LDA predicts that AlBN$_2$ (Pm, #6) (sheared by +1.8% between the [010] and [100] axes) has a calculated direct band gap of 3.090 eV.
GGA-PBE predicts that T2-MgAl$_2$C$_2$ (under uniaxial strain of +2% in the [11-20] direction) has a strain energy of 3.314 meV per atom and an axial stress under uniaxial loading (tensile positive) of 4.603 GPa.
GW (G0W0 from PBE) predicts that HfPtSi (F-43m, #216) has a calculated direct band gap of 2.731 eV.
Measurements on RbI (Fm-3m) find a shear modulus of 5 GPa, a Young's modulus of 13 GPa (polycrystal, 298 K), a C11 of 25.85 GPa (rock salt, single crystal), a C12 of 3.75 GPa (rock salt, single crystal) and a C44 of 2.8 GPa (rock-salt). GGA-PBE predicts that B1 RbI has a G$_{Hill}$ of 4.84 GPa, an E$_{VRH}$ of 12.40 GPa, a C11 of 21.81 GPa, a C12 of 3.20 GPa and a C44 of 3.03 GPa.
Experimentally, unstrained Nb3Sb (Pm-3n) has a resistivity of 70 μΩ cm (single crystal, 295 K, spot-welded leads), a resistivity of 72 μΩ cm (single crystal, 300 K, four-probe ac) and an electron–phonon coupling constant of 0.3 (polycrystal, by McMillan's formula, McMillan equation). GGA-PBEsol predicts that Cr3Si-type Nb$_3$Sb (under uniaxial strain of -1.2% in the [001] direction) has an ab-plane electron-phonon resistivity at room temperature of 63.79 μΩ·cm, a c-axis resistivity due to electron-phonon scattering at room temperature of 58.52 μΩ·cm, a λ$_{ep}$ of 0.310 and a mean free path of electrons at room temperature of 6.168 nm.
LDA gives rock-salt SiC (Fm-3m) (remark: doubtful: it includes the strain energy of another functional's geometry) an energy relative to wurtzite of 666.4 meV per atom.
Measurements on SrO (Fm-3m) at ambient pressure find a C44 of 59.5 GPa (single crystal, 200 K). Measurements on SrO (cubic, Fm-3m) at ambient pressure find a Young's modulus of 143 GPa (polycrystal, 293 K, isotropic average from single-crystal data), a C12 of 43.5 GPa (single crystal, 300 K) and a Poisson's ratio of 0.21 (polycrystal, 293 K). Measurements on SrO (rocksalt, Fm-3m) at ambient pressure find a shear modulus of 59 GPa and a C11 of 170 GPa. PET-OMAD-S (machine-learned potential) gives rock-salt SrO (Fm-3m) (at 9 GPa) a G$_{Hill}$ of 61.61 GPa, an E$_{VRH}$ of 159.8 GPa, a C11 of 263.3 GPa, a C12 of 65.13 GPa, a C44 of 44.39 GPa and an isotropic Poisson ratio (VRH) of 0.297.
GGA-PBEsol gives rock-salt NbC a DOS within ~0.4 eV of E$_F$ of 0.361 states/eV per atom, a Drude plasma energy ħω_p averaged over directions of 7.575 eV and a direction-averaged ρλ of 7.088 10⁻¹⁶ Ω m².